DFT results

Calculations on a freestanding sheet of arsenolamprite (As) (4 monolayers) with DFT-PBEsol yield a work function of 4.26 eV. Experimentally, As (R-3m) has a work function of 3.75 eV (photoelectric).
Calculations on the (100) facet of rammelsbergite (NiAs₂) [Pnnm] (9.5 Å thick film) with DFT-PBE yield a work function of 4.71 eV.
With DFT (LDA), we obtain for the (110) surface of CuCoAl2 [P4/mmm] (4.0 Å film) a work function of 4.93 eV.
Calculations on the (110) surface of MgIr2Si [Fm-3m] (6.3 Å film) with DFT (r2SCAN) yield a work function of 4.42 eV.
Calculations on a (010)-oriented orthorhombic Ta₂NbCN₂ surface [Amm2] (13.7 Å thick film) with DFT (r2SCAN) yield a work function of 4.53 eV.
With DFT-PBEsol, we obtain for a (11-20)-oriented WC-type NbN surface [P-6m2] (8.9 Å thick film) a work function of 4.12 eV. As measured, NbN (phase not stated) has a work function of 3.92 eV.
With DFT (LDA), we obtain for a (100)-oriented B11 TiAg surface (10.1 Å thick film) a work function of 3.99 eV.
Calculations on the (010) surface of B33 ZrNi [Cmcm] (9.9 Å film) with DFT-PBEsol yield a work function of 3.68 eV.
Calculations on a sheet of 3R-NbSe2 [R3m] (1 layer) with PBE+D3(BJ) yield a work function of 5.51 eV. In experiments on NbSe2 (P63/mmc), the work function is 5.9 eV.
With BLYP, we obtain for a sheet of C a work function of 3.87 eV.
Calculations on a (11-20)-oriented hexagonal TaP surface [P-6m2] (9.9 Å thick film) with RPBE yield a work function of 3.99 eV.
With DFT-PBEsol, we obtain for the (010) surface of Hf4ZnSn [C2/m] (3.6 Å film) a work function of 3.67 eV.
Calculations on a (100)-oriented B11 ZrAg surface [P4/nmm] (3.4 Å thick film) with DFT-PBEsol yield a work function of 3.58 eV.
With DFT-PBE, we obtain for a (001)-oriented film of MnSe (film thickness ~10 Å) a work function of 3.99 eV.
With DFT (r2SCAN), we obtain for a freestanding sheet of orthorhombic MnFeSSe [Pmm2] (1L) (remark: doubtful) a work function of 4.84 eV.
Calculations on a (001)-oriented orthorhombic Zr₃CN₂ surface [Immm] (14.6 Å thick film) with DFT-PBE yield a work function of 2.52 eV.
Calculations on a (100) film of Ag3Sn (about 7 Å thick, with Cu for the outermost Ag) with r2SCAN+SOC yield a work function of 4.50 eV.
Calculations on a (010)-oriented monoclinic Sn₂Si₃CGe₄ surface [Cm] (7.8 Å thick film) with DFT-PBEsol yield a work function of 4.57 eV.
Calculations on a (110)-oriented tetragonal MoFePtNi surface [P4mm] (5.7 Å thick film) with DFT-PBE yield a work function of 4.64 eV.
Calculations on a (11-20)-oriented hexagonal La₂Al₂I surface [P6₃/mmc] (8.7 Å thick film) with r2SCAN+SOC yield a work function of 3.28 eV.
Calculations on a (010)-oriented orthorhombic LiZrNbCu surface [Pmm2] (19.5 Å thick film) with DFT-PBE yield a work function of 3.92 eV.
Calculations on a (010)-oriented orthorhombic Ta₂NbC₃ surface [Immm] (9.0 Å thick film) with DFT-PBE yield a work function of 3.52 eV.
With DFT-PBE, we obtain for a (100)-oriented orthorhombic Pt₂GeSi surface [Pmn2₁] (5.5 Å thick film) a work function of 4.76 eV.
Calculations on a (001)-oriented film of Ag₂In₅ (t_film ≈ 7 Å, surface ∥ parent {210}_cubic, outermost In → Sn) with DFT-PBEsol yield a work function of 4.05 eV.
With DFT (LDA), we obtain for Bi substituting for Te in a sheet of HfSTe (8.33% Bi) (remark: doubtful) a work function of 5.11 eV.
Calculations on a (11-20)-oriented trigonal HfMoC surface [P3m1] (7.8 Å thick film) with DFT-PBE yield a work function of 3.40 eV.
Calculations on a (11-20)-oriented rhombohedral TiCrC₂ surface [R-3m] (7.3 Å thick film) with DFT (LDA) (remark: doubtful) yield a work function of 4.70 eV.
With DFT-PBE, we obtain for a (10-10)-oriented trigonal Hf₂TiC₃ surface [P-3m1] (5.5 Å thick film) a work function of 3.70 eV.
With MS2, we obtain for a (100)-oriented film of Ba₄Sr (~11 Å slab cut parallel to the {210} planes of the cubic parent structure) a work function of 2.32 eV.
Calculations on a (100)-oriented orthorhombic CoNi₂Si₆ surface [Immm] (5.6 Å thick film) with DFT (LDA) yield a work function of 5.09 eV.
With MS2, we obtain for a (001) film of ZrC (about 9 Å thick, with Nb for the outermost Zr) a work function of 3.90 eV.
With DFT-PBE, we obtain for a (0001)-oriented trigonal RhPd₂ surface [P-3m1] (13.5 Å thick film) a work function of 5.08 eV.